First-principles data

HSE predicts that Zr3Cd3Cu2 (space group P-62m) has a volume of 19.3 Å³ per atom.

r²SCAN predicts that Tl$_4$InBr$_3$I$_2$ (space group #12) (remark: doubtful) has a hole mass (harmonic mean over directions) of 0.734 m_e.

HSE gives BaRhAg$_2$ (space group #160) (remark: doubtful: it includes the strain energy of another functional's geometry) an energy of formation of -0.11 eV per atom.

GGA-PBEsol gives BaPdZn$_2$Si (space group #107) (shear strain of +4.5% between the [110] and [001] directions) a lowest optical phonon at the zone centre (negative if imaginary) of 76.46 cm⁻¹.

RS-DDH predicts that TaIrGe (space group F-43m) (on the lattice of TaIrSi) has a calculated band gap of 1.26 eV. Measurements on unstrained TaIrGe (cubic half-Heusler (LiAlSi-type), F-43m) find a band gap of 1.64 eV (ceramic, 300 K, UV-vis diffuse reflectance).

GGA-PBEsol predicts that LiTiRhSi (space group #216) (remark: without LO-TO splitting) has a top optical phonon of 472 cm⁻¹.

GGA-PBEsol predicts that RbLiWO4 (space group I-4) has a mean electron mass of 0.69 electron masses.

HSE gives TiMoSb (space group #107) a calculated band gap of 0.00 eV.